DFT results

AgSn2Te3 [Immm], +3% uniaxial strain along [010] by DFT-PBEsol (remark: without LO-TO splitting) => highest zone-center phonon 123 cm⁻¹
InGaS2 [P21/m], +0.8% biaxial strain in the (010) plane by MACE-MPA-0 (machine-learned potential) (remark: without LO-TO splitting) => highest zone-center phonon 380 cm⁻¹
YCuSSe [P3m1] by DFT-r2SCAN (remark: without LO-TO splitting) => highest zone-center phonon 321 cm⁻¹
La<sub>2</sub>Sc<sub>2</sub>InN<sub>5</sub> [R3m] by PET-OMat-S (machine-learned potential) (remark: without LO-TO splitting) => highest zone-center phonon 542 cm⁻¹
CdSe [P4<sub>2</sub>/mnm], +1.2% shear, axes [110] and [001] by WC (remark: without LO-TO splitting) => highest zone-center phonon 206 cm⁻¹
Ba<sub>2</sub>TlO<sub>3</sub>Br [P4/nmm] by DFT-PBEsol (remark: without LO-TO splitting) => highest zone-center phonon 540 cm⁻¹
Ba2CdTe2F2 [P-4m2] by DFT-r2SCAN (remark: without LO-TO splitting) => highest zone-center phonon 254 cm⁻¹
β-Sn, +1% equibiaxial strain in (110) by DFT-r2SCAN (remark: without LO-TO splitting) => highest zone-center phonon 124 cm⁻¹; vs lab value: Sn (β-Sn, I41/amd): highest zone-centre phonon 126.6 cm⁻¹ (Γ5 mode, zero-pressure value of fit to pressure data, Raman spectroscopy)
chalcopyrite CuGaTe2 [I-42d] by DFT-r2SCAN (remark: without LO-TO splitting) => highest zone-center phonon 205 cm⁻¹
Rb<sub>2</sub>HgSe [Fm-3m] by vdW-DF (remark: without LO-TO splitting) => highest zone-center phonon 88 cm⁻¹
YTeCl [P4/nmm] by vdW-DF2 (remark: without LO-TO splitting) => highest zone-center phonon 253 cm⁻¹
Cs<sub>2</sub>GeCl<sub>5</sub>I [I4mm], +1.5% equibiaxial strain in (110) by DFT-PBEsol (remark: without LO-TO splitting) => highest zone-center phonon 296 cm⁻¹
Bi<sub>2</sub>TlO<sub>4</sub>F [C2/m], lattice fixed to that of Bi<sub>2</sub>InO<sub>4</sub>F by r²SCAN+D3(BJ) (remark: without LO-TO splitting) => highest zone-center phonon 512 cm⁻¹
CdMg4S2Se3 [Imm2] by DFT-r2SCAN (remark: without LO-TO splitting) => highest zone-center phonon 363 cm⁻¹
HfWTi2C4 [R3m] by PET-OMAD-S (machine-learned potential) (remark: without LO-TO splitting) => highest zone-center phonon 717 cm⁻¹
GaAlB<sub>2</sub>N<sub>4</sub> [Pm] by DFT-PBEsol (remark: without LO-TO splitting) => highest zone-center phonon 1011 cm⁻¹
Al<sub>2</sub>In<sub>2</sub>PAsSb<sub>2</sub> [Fmm2], uniaxially strained by -2% along [100] by HSEsol (remark: without LO-TO splitting) => highest zone-center phonon 389 cm⁻¹
HfZrCuIn [I4/mmm], P = 15 GPa by SevenNet-0 (machine-learned potential) (remark: without LO-TO splitting) => highest zone-center phonon 163 cm⁻¹
SbNbO<sub>4</sub> [Cmc2<sub>1</sub>], +0.8% equibiaxial strain in (001) by DFT-PBEsol (remark: without LO-TO splitting) => highest zone-center phonon 866 cm⁻¹
post-perovskite CaSnO<sub>3</sub>, +2% strain along the [100] axis, no transverse cell relaxation by r²SCAN+D3(BJ)-ATM (remark: without LO-TO splitting) => highest zone-center phonon 693 cm⁻¹
Ru2Rh4In5Ga [I4mm], +1% uniaxial strain along [110] by DFT-r2SCAN (remark: without LO-TO splitting) => highest zone-center phonon 232 cm⁻¹
TiNiCoAl [F-43m] by DFT-r2SCAN (remark: doubtful: a missing or small moment may come from starting with too little spin, or none; without LO-TO splitting) => highest zone-center phonon 342 cm⁻¹
Ba<sub>2</sub>SiAl [R3m] by HISS (remark: without LO-TO splitting) => highest zone-center phonon 420 cm⁻¹
Zr<sub>2</sub>MoAu [Fm-3m] by DFT (LDA) (remark: without LO-TO splitting) => highest zone-center phonon 196 cm⁻¹
SnB<sub>2</sub>TiO<sub>6</sub> [R-3] by DFT-r2SCAN (remark: without LO-TO splitting) => highest zone-center phonon 1223 cm⁻¹
hcp Fe [P6<sub>3</sub>/mmc] by DFT-HSE06 (remark: without LO-TO splitting) => highest zone-center phonon 343 cm⁻¹
Cs<sub>2</sub>SeF<sub>2</sub>Cl<sub>4</sub> [I4/mmm], uniaxially strained by +0.75% along [110] by DFT-HSE06 (remark: without LO-TO splitting) => highest zone-center phonon 473 cm⁻¹
Zr2Si2TeSe [P4mm], -1% biaxial strain in the (110) plane by DFT-PBEsol (remark: without LO-TO splitting) => highest zone-center phonon 342 cm⁻¹
SrCuO<sub>2</sub> [P4/mmm], lattice fixed to that of CaCuO<sub>2</sub> by BLYP (remark: without LO-TO splitting) => highest zone-center phonon 523 cm⁻¹; vs lab value: unstrained SrCuO2 (Cmcm): highest zone-centre phonon 580 cm⁻¹ (single crystal, polarized far-infrared reflectivity fit)
Sn<sub>3</sub>Ge<sub>4</sub>C [P3m1], uniaxially strained by -1% along [0001] by DFT-PBEsol (remark: without LO-TO splitting) => highest zone-center phonon 567 cm⁻¹
Cs<sub>2</sub>Bi<sub>2</sub>O<sub>5</sub> [P1], uniaxially strained by -1.5% along [100] by DFT-r2SCAN (remark: doubtful: this method may have relaxed the cell to another structure than the given one; without LO-TO splitting) => highest zone-center phonon 611 cm⁻¹
TaRhPb [F-43m] by PET-OMat-S (machine-learned potential) (remark: without LO-TO splitting) => highest zone-center phonon 194 cm⁻¹